When Mo3TiC2Sn2 (P3m1) is calculated with PET-OMAD-S (machine-learned potential) (remark: without LO-TO splitting), the highest zone-center phonon is 644 cm⁻¹. We ran DFT-PBEsol on smithsonite (ZnCO3) (R-3c) and found that its calculated band gap is 3.6 eV. When CuAu-ordered copper indium sulfide ((001) biaxial strain, ε = -1%) is calculated with r2SCAN+D3(BJ), the volume is 21 Å³ per atom. In experiments on unstrained CuInS2 (I-42d), the volume is 21.22 Å³/atom (diffraction). When In2Al2Sb3As (P-4m2) is calculated with SevenNet-l3i5 (machine-learned potential), the lowest optical phonon at the zone centre (negative if imaginary) is 37.49 cm⁻¹. When La₆SSb₃Se₂ (C2/m) (uniaxially strained by +3% along [010], zero transverse strain) is calculated with DFT-r2SCAN (remark: without LO-TO splitting), the highest zone-center phonon is 191 cm⁻¹. We ran DFT-r2SCAN on AgBaGeNaSe₄ (I4̄) (in the NaBaAgSnSe₄ lattice) and found that its lowest optical phonon at the zone centre (negative if imaginary) is 31.53 cm⁻¹. When BaGaNi (P6₃/mmc) is calculated with PBEsol+DMFT, the largest lasting moment of a d shell in the paramagnet is 0.073 μB, the largest instantaneous moment of a d shell is 0.967 μB and the mass enhancement of the quasiparticles is 1.163. We ran DFT-PBEsol on MoRu₂Ti₃ (P4/mmm) and found that its lowest optical phonon at the zone centre (negative if imaginary) is 107.0 cm⁻¹, its resistivity from phonons at 300 K (in the basal plane) is 11.37 μΩ cm, its resistivity from phonons at 300 K (along c) is 15.89 μΩ cm, its electron-phonon coupling constant λ is 0.370 and its electrons' mean free path at 300 K is 8.814 nm. When N₆TiZr₅ (P3̄m1) is calculated with PBEsol+DMFT, the largest lasting moment of a d shell in the paramagnet is 0.107 μB, the largest instantaneous moment of a d shell is 1.405 μB and the mass enhancement of the quasiparticles is 1.049. When Pb₂S₃Tl₂ (C2/m) (+2% biaxial strain parallel to (001), zero out-of-plane strain) is calculated with r2SCAN+rVV10, the lowest optical phonon at the zone centre (negative if imaginary) is 27.92 cm⁻¹. When Mg₃O₅Sr₂ (Immm) (uniaxially strained by +1.6% along [001], zero transverse strain) is calculated with DFT-r2SCAN (remark: without LO-TO splitting), the highest zone-center phonon is 573 cm⁻¹. We ran HISS on AlGa₄N₅ (I4̄) and found that its transverse speed of sound in a polycrystal is 4.729 km/s and its elastic Debye temperature is 704.2 K.